Simulation summary

DD-RSH-CAM with spin-orbit coupling gives In2Te2Se (Cc) a calculated excess of the least direct gap over the band gap by DD-RSH-CAM of 0.00 eV. HSE predicts that Ba2(O2)F2 (C2/m) has a calculated band gap of 5.0 eV. r2SCAN+rVV10 gives SrSbSe3 (P2_12_12_1) a shear modulus of 18 GPa and a Young's modulus of 47 GPa. r2SCAN+rVV10 gives WTeSe (C2/m) a bulk modulus of 45 GPa. r²SCAN gives MnFe6Co5 (Cmmm) a bulk modulus of 180 GPa. r²SCAN predicts that the (110) facet of Mg8Ga16Si7CAs32 (I-42m) (remark: may be polar) has a surface energy of 0.7 J/m2. r2SCAN+rVV10 gives interstitial Mg in CdZn4Te4Se (Imm2) (remark: with one Zn atom pushed out of its site) a voltage for one added Mg atom of -0.62 V and a volume that one added Mg atom takes up of 24.9 Å³. r2SCAN+rVV10 predicts that ordered CdTe0.5S0.5 (Pmc2_1) has a magnetic moment of 0.0 μB/atom. r2SCANh gives ordered AlAs0.5P0.5 (P-4m2) a calculated least direct gap of 2.28 eV, a density of 3.08 g/cm³ and an energy above competing phases of 8 meV/atom. r²SCAN predicts that the (10-10) surface of Ni2In3 (P-3m1) (no spin) has a surface energy of 1.2 J/m2. r²SCAN gives the (11-20) surface of Sr3GdRhO6 (R-3c) a surface energy of 1.0 J/m2. HSE06+D3 gives ordered Hg0.25Cd0.75Se (P-43m) a calculated least direct gap of 1.12 eV, a calculated band gap with spin-orbit coupling of 0.99 eV, a density of 6.37 g/cm³ and an energy above competing phases of 3 meV/atom. HSE gives Li8SnO6 (R-3) a volume of 9 Å³/atom. In experiments on it, the volume is 8.77 Å³/atom (diffraction). r²SCAN gives Mg30CdZnO32 (P4/mmm) a density of 3.90 g/cm³, an energy above competing phases of 17 meV/atom and a cohesive energy of 5.12 eV/atom. r²SCAN predicts that the (-113) facet of Ca4TiN4 (P-1) has a surface energy of 1.1 J/m2. r²SCAN predicts that the (103) surface of Cr3AlB4 (Pmmm) has a work function of 4.9 eV. r²SCAN gives Ca2Ir (Fm-3m) a density of 5.68 g/cm³, an energy above competing phases of 140 meV/atom, a cohesive energy of 4.00 eV/atom and a states at Fermi level of 0.90 per eV per atom. r²SCAN predicts that Mg2Rh3As3 (Immm) has a formation energy of -0.5 eV/atom. r²SCAN predicts that V3W2O12 (Pbcn) has a largest atomic moment of 0.52 μB, a magnetisation of 0.13 T, a size of the spin polarisation at Fermi level of 77 % and a lead of parallel spins over the best other order of 7 meV per magnetic atom. r²SCAN predicts that InOsO4 (P2/c) has a calculated band gap of 0.9 eV. r2SCAN, harmonic gives YZr2Sn (Cmcm) a lowest optical phonon at Γ (negative if imaginary) by r2SCAN of 67 cm⁻¹, a highest phonon at Γ without the LO shift by r2SCAN of 217 cm⁻¹, a lowest phonon among the waves that double the cell (negative if imaginary) by r2SCAN of 35 cm⁻¹, a most imaginary phonon (negative, or 0 if there is none) by r2SCAN of 0 cm⁻¹, a top of the phonon spectrum by r2SCAN of 217 cm⁻¹ and a mean phonon frequency by r2SCAN of 134 cm⁻¹. r2SCAN+rVV10 predicts that the (11-20) surface of MgZrO3 (R3c) has an ionization potential of 6.9 eV. r²SCAN predicts that the (10-12) facet of Y5Ga3 (P6_3/mcm) has a surface energy of 1.1 J/m2. r²SCAN gives the (210) facet of ordered Mg0.2Cd0.8O (I-4) a surface energy of 1.0 J/m2.